DFT results

According to PBE, a neutral Se self-interstitial in Cd₂Zn₃S₄Se in R3m (periodic cell with 40 atoms) has a computed width of the largest electronic gap close to EF of 0.698 eV and a computed gap between the highest occupied and lowest unoccupied levels of 0.698 eV.
According to PBEsol, a neutral As self-interstitial in ordered AlP₀.₅As₀.₅ in R3m (periodic cell with 52 atoms) has a computed width of the largest electronic gap close to EF of 0.646 eV and a computed gap between the highest occupied and lowest unoccupied levels of 0.000 eV.
At the PBEsol level, neutral antisite Ga on the P sublattice in ordered GaP₀.₅As₀.₅ in P3m1 (periodic cell with 36 atoms) shows a computed width of the largest electronic gap close to EF of 0.582 eV and a computed gap between the highest occupied and lowest unoccupied levels of 0.000 eV. As measured, undoped GaP0.5As0.5 (alloy, F-43m) has a band gap of 2.0 eV (300 K).
At the HSE06 level, CdAl₂O₄ in I4₁/amd shows a computed width of the largest electronic gap close to EF of 4.287 eV and a computed gap between the highest occupied and lowest unoccupied levels of 4.287 eV.